Q: What does rev-vdW-DF2 give for rhombohedral GeSc₂SeTe₃ (space group R3m)?
A: The volume per atom is 29.4 Å3/atom.

Task: estimate the r²SCAN result for Li2MgZrO4 (space group I-4m2) (-0.8% uniaxial strain along [001]).
Answer: volume per atom 9.9 Å3/atom

Task: estimate the LDA result for trigonal NbPBr (space group P3m1).
Answer: volume per atom 19.4 Å3/atom

Task: estimate the MACE-MPA-0+D3(BJ) (machine-learned potential) result for orthorhombic Mg₄HfTiSe₈ (space group P222₁).
Answer: volume per atom 23.8 Å3/atom

Task: estimate the MACE-MPA-0 (machine-learned potential) result for orthorhombic RuAg (space group Cmmm) (P = 6 GPa).
Answer: volume per atom 15.4 Å3/atom

Task: estimate the PBE result for hexagonal TaNbC₂ (space group P6̄m2) (P = 20 GPa).
Answer: volume per atom 12.3 Å3/atom

Q: What does GFN1-xTB (tight binding) give for GaAs?
A: The volume per atom is 24.1 Å3/atom.
Measurements on it find a volume of 22.59 Å³/atom (diffraction).

Q: What does SevenNet-0 (machine-learned potential) give for trigonal VZr₇N₈ (space group P3̄m1)?
A: The volume per atom is 12.3 Å3/atom.

Q: What does PBE give for orthorhombic HfZr₃O₈ (space group Pmm2) (+1.6% biaxial strain parallel to (100))?
A: The volume per atom is 11.7 Å3/atom.

Q: What does PBE give for orthorhombic TaNbN₂ (space group Pmma)?
A: The volume per atom is 10.7 Å3/atom.

Q: What does MACE-MPA-0 (machine-learned potential) give for Mg2Sb3AsO12 (space group Cmm2)?
A: The volume per atom is 11.1 Å3/atom.

Q: What does PBEsol give for rhombohedral Sr₄HgCdGe₂ (space group R3̄m) (P = 1 GPa)?
A: The volume per atom is 28.1 Å3/atom.

Task: estimate the MACE-MPA-0 (machine-learned potential) result for hexagonal Rb₃Cl₂Br (space group P6̄m2) (uniaxial strain ∥ [0001]: -2.4%).
Answer: volume per atom 38.2 Å3/atom

Task: estimate the MACE-MPA-0 (machine-learned potential) result for monoclinic MgCd₃Zn₄O₈ (space group Pm) (uniaxial strain ∥ [001]: +0.75%).
Answer: volume per atom 14.0 Å3/atom

Task: estimate the PET-MAD-S 1.6 (machine-learned potential) result for trigonal BaSb₂O₆ (space group P3̄1m) (-3.6% biaxial strain parallel to (112̄0)).
Answer: volume per atom 15.2 Å3/atom
Experiment gives unstrained BaSb2O6 (P-31m) a volume of 15.59 Å³/atom (294 K, diffraction).

Task: estimate the PBEsol+U result for ScSn2VO6 (space group P4/mmm).
Answer: volume per atom 12.3 Å3/atom

Q: What does r²SCAN give for Ti2ZrO6 (space group Immm)?
A: The volume per atom is 9.8 Å3/atom.

Q: What does PBEsol+U give for hexagonal AgCl (space group P6₃mc)?
A: The volume per atom is 25.4 Å3/atom.
In the lab, AgCl (Fm-3m) shows a volume of 21.33 Å³/atom (diffraction).

Q: What does SCAN give for TaNbCN (space group P3m1) (at 7.5 GPa)?
A: The volume per atom is 10.6 Å3/atom.

Task: estimate the MACE-MPA-0 (machine-learned potential) result for In2AsSb (space group P3m1).
Answer: volume per atom 32.9 Å3/atom

Q: What does PBE+D3(BJ) give for trigonal W₄Se₅Te₃ (space group P3m1)?
A: The volume per atom is 21.4 Å3/atom.

Q: What does MACE-MPA-0 (machine-learned potential) give for hexagonal La₂Si₃O₉ (space group P6₃/m)?
A: The volume per atom is 14.8 Å3/atom.

Q: What does LDA give for CuAlTe2 (space group P3m1)?
A: The volume per atom is 26.8 Å3/atom.

Q: What does rev-vdW-DF2 give for Cd2PI (space group P3m1) (-1.6% biaxial strain in the (0001) plane)?
A: The volume per atom is 31.2 Å3/atom.